Calculations on KNa₅O₃ [P-3m1, #164] with r²SCAN yield a density of 2.44 g cm⁻³, an E_compound − E_competing phases of 18 meV per atom and a cohesion energy of 2.95 eV atom⁻¹.

With r²SCAN, we obtain for Li₁₃Sn₅ [P-3m1, #164] an atomic volume of 18.0 Å^3/atom. When it is measured, the volume is 18.20 Å³/atom (diffraction).

With r2SCAN+rVV10, we obtain for Zn₂NiF₆ [P-31m, #162] a maximum atomic magnetic moment μ_max of 1.73 μ_B, a μ0M of 0.00 T and an energy by which FM order is favored over the best competing order of -2 meV per magnetic atom.

With HSE06, we obtain for HgSiO₂ [Fd-3m, #227] a net magnetization of 0.00 μB/atom.

With HSE06, we obtain for tellurium dioxide (TeO₂) [Pnma, #62] a theoretical energy gap of 3.19 eV. In experiments on TeO2 (α, P41212), the optical gap is 3.75 eV.

Calculations on TaNi₈ [I4/mmm, #139] with r²SCAN yield an enthalpy of formation of -0.13 eV atom⁻¹.

Calculations on RbV₂O₅ [P4/n, #85] with the learned potential PET-OMATPES, at its own relaxed structure and not DFT's yield a volume after relaxation with a machine-learning potential only of 17.75 Å^3/atom, a formation energy of the structure optimised solely with a machine-learnt potential of -2.534 eV atom⁻¹ and an energy above hull (E_hull) from relaxation with only a machine learning interatomic potential of 16 meV per atom.

Calculations on NaMnFeO₃ [P3m1, #156] with r2SCAN+U yield a net magnetization of 0.00 μB/atom.

Calculations on CoMn3O4 [Pm] with r2SCAN+U (remark: the magnetic order is undecided) yield a net magnetization of 0.25 μB/atom.

With r²SCAN, we obtain for CsNiTaSe3 [Cmcm] (no spin) an atomic volume of 24.6 Å^3/atom.

Calculations on Mg2NBr [P4/nmm] with r²SCAN yield a theoretical minimum direct energy gap of 1.32 eV.

With LDA against the same structure, we obtain for chromium borate (CrBO₃) [Pnma, #62] (compare: structure) a LDA energy above the lower-energy polymorph in the trial report of 53 meV per atom.